Simulation summary

La2ZnPbSi2 (Imm2) by optB88-vdW (remark: doubtful: it includes the strain energy of another functional's geometry) → E_f -0.4 eV per atom
MgLu (#221), in the unit cell of MgDy by DFT (PBEsol) → mean nearest-neighbor separation 3.266 Å, ⟨d⟩ from the Lu site to its 8 NNs 3.266 Å
α-FeSi2, +1.5% [100] uniaxial strain by PET-OMat-S (machine-learned potential) → V/N 13 Å3/atom; vs measured: unstrained FeSi2 (P4/mmm): volume 12.88 Å³/atom (diffraction)
SrAl2ZrO6 (#123) by GW (G₀W₀@PBE) → calculated Eg (direct) 3.862 eV
TiSnS4, 2D sheet, in the unit cell of ZrSnS4 by MACE-MPA-0 (machine-learned potential) → lowest q = 0 optical phonon frequency ν_opt (minus sign if imaginary) -149.2 cm^-1
Ta5V3N8 (#42), [001], [100] shear strain component = +2.25% by DFT (r2SCAN) → N(E) within ~0.4 eV of EF 0.094 states/eV per atom, energy difference ΔE with respect to the unstrained lattice 3.786 meV atom⁻¹, shear stress τ 5.359 GPa
Ge2FeVO6 (C2/c) by PBE+U → maximum site-projected spin moment 3.740 μ_B
WSnO4 (#52) by r²SCAN+rVV10 → mh* (harmonic average over directions) 1.807 m0